DFT results

In experiments on unstrained GaO4P (P3121), the volume is 12.60 Å³/atom (173 K, diffraction).
Task: estimate the CHGNet 0.3.0 (machine-learned potential) result for alpha-GaO₄P (-2% isotropic strain within the (0001) plane).
Answer: volume per atom 13.5 Å³ per atom

Q: What does PBE give for orthorhombic Cs₄FHI₂ (Cmmm)?
A: The volume per atom is 43.9 Å³ per atom.

Task: estimate the SevenNet-l3i5 (machine-learned potential) result for trigonal C₃Nb₄Ta₂ (P3̄m1).
Answer: volume per atom 14.3 Å³ per atom

Q: What does r2SCAN give for monoclinic AlGa₃P₄ (Cm) (-1% isotropic strain within the (010) plane)?
A: The volume per atom is 20.0 Å³ per atom.

As measured, unstrained B2V (P6/mmm) has a volume of 7.93 Å³/atom (295 K, diffraction).
Q: What does PBE give for AlB2-type B₂V (P6/mmm) (-3% isotropic strain within the (0001) plane)?
A: The volume per atom is 7.5 Å³ per atom.

Q: What does PET-OMAD-S+D3(BJ) (machine-learned potential) give for Na6AsPS4Se4 (P1) (-0.5% biaxial strain in the (001) plane)?
A: The volume per atom is 20.8 Å³ per atom.

Q: What does PBEsol give for rhombohedral CdSe₂Zn (R3m) (+1.5% isotropic strain within the (0001) plane)?
A: The volume per atom is 25.7 Å³ per atom.

Task: estimate the PBEsol result for orthorhombic HfO₈Ti₂V (Pmmm) (ε_[001] = -3%, uniaxial).
Answer: volume per atom 10.5 Å³ per atom

Q: What does GFN1-xTB (tight binding) give for orthorhombic Ge₃Si₅ (Cmm2) (6 GPa)?
A: The volume per atom is 21.4 Å³ per atom.

Q: What does LDA give for 3R-NbS2 (R3m)?
A: The volume per atom is 18.1 Å³ per atom.

Task: estimate the MACE-MPA-0 (machine-learned potential) result for hexagonal CuFe (P6̄m2) (-3% isotropic strain within the (101̄0) plane).
Answer: volume per atom 11.6 Å³ per atom

Task: estimate the rVV10 result for tetragonal SSeZn₂ (P4̄m2).
Answer: volume per atom 22.1 Å³ per atom

Task: estimate the r2SCAN+D3(BJ) result for trigonal AlB₂N₃ (P3̄m1).
Answer: volume per atom 11.0 Å³ per atom

Task: estimate the r2SCAN result for rhombohedral As₅Bi₃ (R3m) (1 GPa).
Answer: volume per atom 26.8 Å³ per atom

Task: estimate the rev-vdW-DF2 result for hexagonal MoS₄Ta (P6̄m2).
Answer: volume per atom 18.6 Å³ per atom

Q: What does PET-OMat-S (machine-learned potential) give for trigonal C₅Mo₂TaW₂ (P3m1) (1.5 GPa)?
A: The volume per atom is 10.6 Å³ per atom.